Formula, Space group, System, Method, Remark, Result, experiment
In4BAs5, R3m, -, HSE, -, E_form -0.07 eV/atom, -
Hg2Be3S4Se, R3m, -, r²SCAN, -, atomic volume 19.1 Å³/atom, -
HfIrCo4, F-43m, -, GGA-PBEsol, -, lowest optical phonon frequency at Γ (imaginary shown as negative) 124.2 cm^-1, -
ZnLa3O, Pm-3m, -, r²SCAN, -, density ρ 6.532 g cm⁻³; mean NN distance 2.719 angstrom; lattice parameter a 5.022 angstrom; ⟨d⟩ from the Zn site to its 12 NNs 3.551 angstrom, -
BaTiN2, I-42d, -, mBEEF, -, E_form -1.44 eV/atom, -
ThCdNAs, R-3m, +0.75% [11-20] uniaxial strain, r2SCAN+rVV10, -, computed Eg (direct) 0.925 eV, -
CdZnSeTe, Cc, -, HSE, -, E_form -0.70 eV/atom, -
CdPb4SSe4, I-4m2, -, GGA-PBEsol, without LO-TO splitting, highest optical phonon frequency at Γ 220 cm^-1, -
CuScAl4O8, R3m, -, GGA-PBEsol, -, atomic volume 9.8 Å³/atom, -
CdZn5SSe5, Cm, -, TASK, -, effective mass of electrons 0.18 m₀, -
Ta6CN5, Amm2, -, optB88-vdW, -, mean density of states in a window of roughly ±0.4 eV centred on EF 0.129 states/eV per atom, -
PdIrGe, P63mc, -, r²SCAN, -, density ρ 13.46 g cm⁻³; mean NN distance 2.504 angstrom; lattice parameter a 4.139 angstrom; c-axis lattice parameter 6.174 angstrom; ⟨d⟩ from the Ir site to its 10 NNs 2.695 angstrom, -
CaScCu2Pb2, P-3m1, biaxially strained by +1% in the (0001) plane, SevenNet-0 (machine-learned potential), without LO-TO splitting, highest optical phonon frequency at Γ 163 cm^-1, -
GaAl3P3Sb, Amm2, -, BEEF-vdW, -, lowest optical phonon frequency at Γ (imaginary shown as negative) 66.46 cm^-1, -
CrF6, R-3, at 1 GPa, r2SCAN+rVV10, doubtful, lattice parameter a 4.660 angstrom; c-axis lattice parameter 12.80 angstrom; relative volume change -4.756 %, -
Ba3SnO, Pm-3m, keeping the Sr3SnO lattice, r²SCAN, -, lowest optical phonon frequency at Γ (imaginary shown as negative) 26.57 cm^-1, -
Sc6Al2CN, Fm-3m, -1.2% [111] uniaxial strain, WC, -, mean density of states in a window of roughly ±0.2 eV centred on EF 0.334 states/eV per atom, -
CaMgO2, P4/nmm, -, HSE, -, E_form -2.70 eV/atom, -
GaAl3SbAs3, P3m1, -, GW (G0W0 from HSE06), -, computed energy band gap 1.15 eV, -
PtCu, Pmmn, -, GGA-PBEsol, -, aggregate shear-wave velocity VS 1.954 km s⁻¹; θD^el 276.4 K, "PtCu (R-3m): Debye temperature = 314 K (from the low-temperature heat capacity, on a sample with 50.44 at.% Pt)"
L12 PtNi3, Pm-3m, +1% biaxial strain in the (110) plane, AM05, -, magnetic moment 0.57 μ_B/atom, "unstrained PtNi3 (Cu3Au type (L1_2), ordered, Pm-3m): saturation moment per atom = 0.38 μB (annealed, ordered; extrapolated to 0 K)"
AsP3, P1, -, rVV10, -, lattice parameter a 3.498 angstrom; c-axis lattice parameter 5.710 angstrom; density ρ 3.265 g cm⁻³; mean NN distance 2.322 angstrom; average distance d_avg from As to the 3 nearest atoms 2.431 angstrom, -
PdSnSeS2, C2/m, -, r²SCAN, -, computed energy band gap 1.08 eV, -
Sb3Se2, R-3m, biaxially strained by -3.6% in the (0001) plane, HSE, doubtful, strain energy per atom 16.17 meV atom⁻¹, -
TaIrCoAl, P4mm, -, r²SCAN, -, atomic volume 13.6 Å³/atom, -
ZrNbSi, Ima2, -, rSCAN, -, mean density of states in a window of roughly ±0.2 eV centred on EF 0.572 states/eV per atom, -
MgZnIn, P-62m, -, GGA-PBEsol, -, lowest optical phonon frequency at Γ (imaginary shown as negative) 68.01 cm^-1, -
ZrSnPtSe6, Cm, -, vdW-DF-C09, -, E_form -0.69 eV/atom, -
L12 Ni3Ga, -, -, HSE, -, lowest optical phonon frequency at Γ (imaginary shown as negative) 181.9 cm^-1, -
WMoSn, I4/mmm, -, GGA-PBEsol, -, elastic stiffness coefficient c33 266.4 GPa; elastic stiffness coefficient c44 76.53 GPa; Poisson's ratio (Voigt–Reuss–Hill average) 0.265; vL (polycrystal) 4.928 km s⁻¹; aggregate shear-wave velocity VS 2.787 km s⁻¹; θD^el 349.7 K, -
InAl3As2Sb2, R3m, under 6 GPa pressure, GGA-PBEsol, without LO-TO splitting, highest optical phonon frequency at Γ 397 cm^-1, -
Mg2AuSn, P4/mmm, -, vdW-DF3-opt2, -, computed energy band gap 0.00 eV, -